DFT results

* Mg₅Ni (P-62m), tin on the magnesium site (next to 10 Mg and 2 Ni), 1 of 30 replaced: r2SCAN+rVV10 (remark: doubtful) substitution energy -0.6 eV
* Co₂Si₂Y (I4/mmm): DFT-r2SCAN lattice parameter a 3.852 angstrom, lattice constant c 9.728 angstrom [experiment: a = 3.888, c = 9.734 Å (powder, X-ray diffraction)]
* Sn3Ge2Si (Cm): PET-OMAD-S (machine-learned potential) shear modulus (VRH average) 25.35 GPa, E_Hill 65.55 GPa, Poisson's ratio (Hill) 0.293, empirical-model Hv 3.828 GPa, longitudinal wave velocity of the polycrystalline aggregate 4.057 km s⁻¹, transverse elastic wave velocity in the polycrystal 2.195 km s⁻¹
* LaPt₄Zn₆ (P-6m2), neutral missing platinum atom (10-fold site), 33-atom supercell: sX-LDA N(E) within ~0.4 eV of E_F 0.324 states/eV per atom
* CuGeO3 (P21/c), (010) surface, 13.5 Å film: DFT-HSE06 mean nearest-neighbour distance 1.789 angstrom, film thickness t from the outermost nuclear positions 13.39 angstrom, minimum atomic pair distance r_min 1.677 angstrom
* HgO₂Sr (R-3m), indium on the mercury site, 1 of 7 replaced: WC total spin moment m_s of the cell 0.935 Bohr magnetons, maximum local spin moment 0.267 Bohr magnetons
* YAgTiS4 (Imma): PET-OMat-S (machine-learned potential) shear modulus (VRH average) 22.60 GPa, E_Hill 60.42 GPa, maximum zone-centre vibrational frequency of the computational cell 331.6 cm^-1, Poisson's ratio (Hill) 0.337, longitudinal wave velocity of the polycrystalline aggregate 4.810 km s⁻¹, transverse elastic wave velocity in the polycrystal 2.388 km s⁻¹
* (100) Au₂InSb surface (Pmmn), slab thickness = 8.8 Å: DFT-PBEsol N(E) within ~0.2 eV of E_F 0.334 states/eV per atom
* AlCuV, (001)-cut slab, around 8 angstroms thick, outermost copper swapped out for gold: HISS N(E) within ~0.2 eV of E_F 0.460 states/eV per atom
* BGa₃N₂P₂ (P3m1), neutral missing nitrogen atom (next to 4 Ga), 32-atom supercell, elemental reference states: DFT-r2SCAN formation enthalpy 2.5 eV
* GeNO₂ (Pm), gallium on the germanium site (site 2 of 2), 1 of 8 replaced: rVV10 total spin moment m_s of the cell 1 Bohr magnetons, maximum local spin moment 0.313 Bohr magnetons
* AlSb₃Zr₅ (P6₃/mcm), silicon on the aluminum site, 1 of 4 replaced: vdW-DF2 (remark: doubtful: it includes the strain energy of another functional's geometry) substitution energy -0.3 eV
* (11-20) As₂MgSn₂ surface (R-3m), slab thickness = 6.1 Å: rVV10 electron affinity (EA) 4.1 eV
* Ti8N4O (P-4m2): TM N(E) within ~0.4 eV of E_F 0.601 states/eV per atom
* Al₄As₄Ga₃InSb₄ (P1): PET-OMAD-S (machine-learned potential) longitudinal wave velocity of the polycrystalline aggregate 4.470 km s⁻¹, transverse elastic wave velocity in the polycrystal 2.511 km s⁻¹, θ_D from elastic constants 279.4 K
* Mg2Pd (I4/mcm), (101) surface, 8.4 Å film: MS-PBEl electron work function 3.8 eV
* Rb2CrF5 (P4/mmm), neutral F vacancy (5-fold site), 32-atom cell, from the pure elements: DFT-PBEsol formation enthalpy 5.0 eV
* FeSc₄Zn₃ (P4/mmm): DFT-r2SCAN elastic stiffness constant C33 117.4 GPa, elastic stiffness constant C44 69.88 GPa, Poisson's ratio (Hill) 0.269, longitudinal wave velocity of the polycrystalline aggregate 5.536 km s⁻¹, transverse elastic wave velocity in the polycrystal 3.112 km s⁻¹, θ_D from elastic constants 396.5 K
* CoCrPt₂ (P4/mmm): PET-OMat-S (machine-learned potential) incompressibility 171 GPa
* Br₄Cl₂PdRb₂ (I4/mmm): rev-vdW-DF2 (remark: doubtful: it includes the strain energy of another functional's geometry) E_form -1.3 eV per atom
* Ca₂MgPt₄Si₃ (P-4m2), neutral antisite silicon on the platinum sublattice (site 2 of 3), 30-atom supercell, elemental reference states: DFT-PBEsol formation enthalpy 1.4 eV
* MgPdPt₄Sb (P4/mmm): DFT-HSE06 N(E) within ~0.4 eV of E_F 0.287 states/eV per atom
* BaS₃Sr₂ (Immm), oxygen on the sulfur site (site 1 of 2), 1 of 15 replaced: DFT-r2SCAN substitution energy 0.0 eV
* CdGeIn₂N₄ (I-42m), neutral missing nitrogen atom, 32-atom supercell, elemental reference states: DFT-HSE06 (remark: doubtful: it includes the strain energy of another functional's geometry) formation enthalpy 2.1 eV
* Au₂Sn₄Sr₃ (C2/m): rVV10 N(E) within ~0.4 eV of E_F 0.401 states/eV per atom
* CaFe₄O₁₂Sr₃ (Amm2), neutral missing strontium atom (site 1 of 3), 40-atom supercell: PBEsol+DMFT maximum dynamically screened moment of a d shell in the paramagnetic state 3.513 Bohr magnetons, max. instantaneous d moment 3.707 Bohr magnetons
* Al₂Ga₃N₅ (Imm2), cadmium on the gallium site (site 1 of 2), 1 of 15 replaced: r2SCAN+rVV10 total spin moment m_s of the cell 1 Bohr magnetons, maximum local spin moment 0.264 Bohr magnetons
* N₄NbTa₂V (Pmm2), neutral antisite niobium on the vanadium sublattice, 32-atom supercell: DFT (LDA) N(E) within ~0.4 eV of E_F 0.153 states/eV per atom
* Sr2ZnAl3 (Cm), Ba substituting for Sr (site 2 of 2), 1 in 8: N12 N(E) within ~0.4 eV of E_F 0.471 states/eV per atom
* RuTi₄ (P-1): DFT-PBEsol V/N 16 Å³/atom
* (10-10) Hf₆PSi₂ surface (P-62m), slab thickness = 6.2 Å: DFT-r2SCAN electron work function 4.0 eV
* (100) Co₃Ni₈ surface (C2/m), slab thickness = 7.5 Å: DFT-PBEsol γ_surf 2.8 J/m²